First-principles data

CaO6Pb2Te in C2/m was studied in mBJ, where its mean electron mass equals 0.47 electron masses.

Within r2SCAN, Al5As7Ga2 in R3m is found to have a lattice constant a of 4.013 Å, a lattice constant c of 68.78 Å, a density of 4.147 g/cm³ and a mean distance to the nearest neighbour of 2.456 Å.

Within r2SCAN, trizinc dinitride (Zn3N2) in P6_3/mmc is found to have a volume of 11.6 Å³ per atom.

Within r²SCAN+rVV10, Bi2Ge2S5 in R3m is found to have a lowest optical phonon at the zone centre (negative if imaginary) of 30.47 cm⁻¹.

Within r²SCAN+SOC, Sc2RuIn in P4/mmm is found to have a volume of 19.4 Å³ per atom. Measurements on it find a volume of 19.23 Å³/atom (293 K, diffraction).

Within PBEsol, CdTe6Zn5 in P31m is found to have a longitudinal speed of sound in a polycrystal of 3.651 km/s, a transverse speed of sound in a polycrystal of 1.929 km/s and an elastic Debye temperature of 209.3 K.

B20 manganese monogermanide (P = 10 GPa) was studied in PBEsol+DMFT, where its theoretical band gap equals 0.00 eV. In the lab, MnGe (P213) at ambient pressure shows a band gap of 0 eV (a metal, no gap).

Within r2SCAN, hcp elemental ruthenium in P6_3/mmc (+1.5% [0001] uniaxial strain) (remark: without LO-TO splitting) is found to have a top optical phonon of 236 cm⁻¹.

Within HISS, Ru2CO in I41/amd (remark: doubtful: it relaxed to a cell whose proportions differ from the given one's by over 8%) is found to have a lowest optical phonon at the zone centre (negative if imaginary) of -733.2 cm⁻¹.

zinc-blende indium mononitride ((001) in-plane biaxial strain of -1.6%) was studied in r2SCAN, where its energy relative to the unstrained cell equals 3.734 meV/atom and its mean in-plane stress, positive in tension equals -2.325 GPa.

Ca2O3V in Immm (-1.6% [010] uniaxial strain) was studied in r2SCAN, where its net moment equals 0.00 μB per atom.

Within PBEsol+SOC, RuIr2CuAl4 in P4mm is found to have a density of states within about 0.2 eV of the Fermi level of 0.242 states/eV per atom.